Compound	Symmetry	experiment	Method	Remark	Result
CsCl-type CsI	-	shear modulus 7.1 GPa (cubic, 293 K, polycrystal average from single-crystal data), Young's modulus 18 GPa (cubic, polycrystal, 293 K), Poisson's ratio 0.255 (CsCl type, 286 K, Hill average from single-crystal constants, ultrasonic pulse), C11 24.6 GPa (CsCl structure, 298 K, adiabatic), C12 6.6 GPa (CsCl structure, 298 K, adiabatic)	r²SCAN+D3	-	G (polycrystalline average) 8.42 GPa; isotropic Young's modulus 20.9 GPa; ν (polycrystalline) 0.240; C<sub>11</sub> 25.6 GPa; C<sub>12</sub> 7.2 GPa; C<sub>13</sub> 7.2 GPa
wulfenite (MoPbO<sub>4</sub>)	I4<sub>1</sub>/a	-	r²SCAN+D3	D3 may have made this false	optical dielectric constant 4.99
cubic intermetallic HoPt<sub>2</sub>	Fd-3m	volume 18.19 Å³/atom (diffraction)	MACE-MPA-0 (a learned potential that was trained on PBE), at its own relaxed structure and not DFT's	-	cell volume per atom 19 Å³ per atom
CeNiC2	Amm2	-	PBEsol, Reuss's bound at 300 K, on the crystal relaxed again in that	-	compression modulus 152 GPa